Computed values

Within GGA-PBEsol, InY3Al2N6 (space group P3m1) is found to have a calculated direct gap Eg,dir of 1.145 eV.

Within GGA-PBE, Mg2PBr (space group P-6m2) (+4.5% shear, axes [1-100] and [11-20]) is found to have a calculated direct gap Eg,dir of 0.799 eV.

TaNbO5 (space group Pmc21) (+3% biaxial strain in the (010) plane, other dimensions held) was studied in HSE06@PBE, where its calculated direct gap Eg,dir equals 4.500 eV.

α-KHF2 (space group I4/mcm) (uniaxially strained by +1.5% along [110], zero transverse strain) was studied in HSE06+D3(BJ), where its calculated direct gap Eg,dir equals 9.296 eV.

Within GW (G0W0 from PBE), zinc-blende CuCl (space group F-43m) (+1.5% uniaxial strain along [110]) is found to have a calculated direct gap Eg,dir of 1.430 eV. As measured, unstrained CuCl (F-43m) has a band gap of 3.4 eV.

Within HSE03, ordered CdS0.5Se0.5 (space group P3m1) is found to have a calculated direct gap Eg,dir of 1.575 eV.

14H-SiC (space group P3m1) ((0001) in-plane biaxial strain of +3%) was studied in PBE0@PBE, where its calculated direct gap Eg,dir equals 4.542 eV. Experimentally, unstrained SiC (cubic, F-43m) has a smallest direct gap of 6.0 eV (300 K).

Zn2MgTe3 (space group P-4m2) (+2.25% shear, axes [100] and [001]) was studied in HSE06@PBE, where its calculated direct gap Eg,dir equals 2.354 eV.

Within GW (G0W0 from PBEsol), ZnWO4 (space group P2/c) is found to have a calculated direct gap Eg,dir of 4.346 eV.

ordered AlAs0.5P0.5 (space group P-4m2) (-3% uniaxial deformation along [001]) was studied in PBE0@PBE, where its calculated direct gap Eg,dir equals 2.475 eV.

Within r²SCAN, AlGa2In3Sb6 (space group C222) is found to have a calculated direct gap Eg,dir of 0.310 eV.

Within GW (G0W0 from LDA), Al2InSb3 (space group P3m1) (at 1.5 gigapascals) is found to have a calculated direct gap Eg,dir of 1.154 eV.

cubic perovskite CdCsF3 ((001) in-plane biaxial strain of +1%) was studied in GLLB-SC, where its calculated direct gap Eg,dir equals 7.395 eV.

Within PW91, B1 LiBr (at 1.5 gigapascals) is found to have a calculated direct gap Eg,dir of 5.148 eV. When LiBr (Fm-3m) at ambient pressure is measured, the band gap is 7.6 eV.

Within GGA-PBEsol, SnTi2Pb3O9 (space group P4mm) ((001) in-plane biaxial strain of +1.5%) is found to have a calculated direct gap Eg,dir of 1.847 eV.

Within PBE0@PBE, AlGa2P3 (space group P3m1) (+1% uniaxial deformation along [0001]) is found to have a calculated direct gap Eg,dir of 3.474 eV.

Within MS2, InBN2 (space group P3m1) is found to have a calculated direct gap Eg,dir of 0.839 eV.

Within r²SCAN, ordered InP0.6As0.4 (space group Cm) is found to have a calculated direct gap Eg,dir of 0.611 eV. In the lab, InP0.6As0.4 (alloy, F-43m) shows a band gap of 0.93 eV (film, 4 K, photoluminescence).

ordered Sn0.5Si0.5O2 (space group P2_1) (+1.2% uniaxial deformation along [100]) was studied in GGA-PBEsol, where its calculated direct gap Eg,dir equals 2.587 eV.

Within HSE06@PBE, Hf3ZrO8 (space group Amm2) (+2% uniaxial strain along [001], other dimensions held) is found to have a calculated direct gap Eg,dir of 6.532 eV.

Within r2SCAN+rVV10, GaP (space group P6_3/mmc) is found to have a calculated direct gap Eg,dir of 1.119 eV. As measured, GaP (F-43m) has a smallest direct gap of 2.76 eV (300 K).

SiO2 (space group C2) was studied in GGA-PBE, where its calculated direct gap Eg,dir equals 5.659 eV. In the lab, SiO2 (P42/mnm) shows an optical gap of 8.75 eV (single crystal, 290 K, optical absorption threshold).

Within GW (G0W0 from PBE), ordered Ga0.5In0.5N (space group C2/m) is found to have a calculated direct gap Eg,dir of 1.133 eV. In experiments on Ga0.5In0.5N (alloy, wurtzite, P63mc), the band gap is 1.75 eV (film, 295 K, optical absorption).

Within HSE06@PBE, Zn6S5Se (space group P3m1) ((0001) in-plane biaxial strain of -1%) is found to have a calculated direct gap Eg,dir of 2.725 eV.

Within GGA-PBE, ordered In0.5Sc0.5N (space group P3m1) is found to have a calculated direct gap Eg,dir of 1.217 eV.

Within HSE06@PBE, YNaS2 (space group R-3m) is found to have a calculated direct gap Eg,dir of 4.283 eV.

Al2GaAs3 (space group P3m1) (+1.5% biaxial strain in (0001), no Poisson relaxation) was studied in GGA-PBEsol, where its calculated direct gap Eg,dir equals 0.792 eV.

Within HSE06@PBE, Al2GaB3N6 (space group Cm) is found to have a calculated direct gap Eg,dir of 5.673 eV.

Ti2HfSiO8 (space group Pm) was studied in r²SCAN, where its calculated direct gap Eg,dir equals 2.155 eV.

ordered ZnS0.5Se0.5 (space group P3m1) ((0001) in-plane biaxial strain of +1%) was studied in HSE06@PBE, where its calculated direct gap Eg,dir equals 2.541 eV.

ordered Ga1.5Al0.5O3 (space group Cm) was studied in HSE06@PBE, where its calculated direct gap Eg,dir equals 4.525 eV. Measurements on Ga1.5Al0.5O3 (alloy, monoclinic beta, C2/m) find a band gap of 5.15 eV (film, XPS energy loss onset).

Within PBE+D4, ordered In0.5Ga0.5Se (space group R3m) is found to have a calculated direct gap Eg,dir of 0.323 eV.